Computed values

Crystal	Space group	Method	Remark	Result	measured
Heusler Co₂FeGe	-	PET-OMATPES (a learned potential that was trained on r2SCAN), at its own relaxed structure and not DFT's	-	volume 11.6 Å³ per atom	-
cubic double perovskite barium zinc tungstate	-	HSEsol	-	formation energy -2.60 eV per atom	-
KF	Fm-3m	B3LYP	-	static dielectric constant 6.0	static permittivity 5.5 (table mostly at 300 K)
zinc-blende GaP	F-43m	BLYP	-	lattice constant a 5.597 Å	a = 5.451 Å (cubic, 300 K)
KBO2	R-3c	revTPSS	-	formation energy -2.29 eV per atom	formation enthalpy -994.96 kJ/mol, or -2.578 eV/atom (298 K)
ZrSe₃ (zirconium triselenide)	P2₁/m, monoclinic	r2SCAN meta-GGA	-	lattice constant a 5.481 Å; lattice constant b 3.777 Å; lattice constant c 9.739 Å	a = 5.411, b = 3.749, c = 9.44 Å (on the paper's own axes)
LaAu₂Ge₂ (lanthanum gold germanide)	I4/mmm, tetragonal	r2SCAN0	-	lattice constant a 4.462 Å; lattice constant c 10.395 Å	a = 4.422, c = 10.45 Å (ThCr2Si2-type tetragonal, 300 K, powder XRD)
BaNiF₄ (barium nickel fluoride)	Cmc2₁, orthorhombic	PBE0	-	theoretical least direct gap 7.04 eV	-
intermetallic CeIn₃	Pm3̄m, cubic	r2SCAN+D4	in its own antiferromagnetic order	net magnetic moment 0.00 μB per atom	-
intermetallic TaFe₂	P6₃/mmc, hexagonal	revPBE	-	volume 13.2 Å³ per atom	-
kagome Fe₃Sn₂	-	vdW-DF2	-	lattice constant a 5.499 Å; lattice constant c 20.490 Å	a = 5.34, c = 19.8 Å
rhombohedral praseodymium aluminate	-	RPBE	-	electronic permittivity 4.60	-